Simulation summary

HSE06+D3(BJ) gives ordered InTe0.25Se0.5S0.25 in Cm, No. 8 ((100) plane strained biaxially by -1.5%) a V/N of 28.3 Å3/atom.
PET-MAD-S 1.6 (machine-learned potential) predicts that IrSe2 in P42/mnm has a V/N of 20.5 Å3/atom. In the lab, IrSe2 (Pnma) shows a volume of 19.35 Å³/atom (diffraction).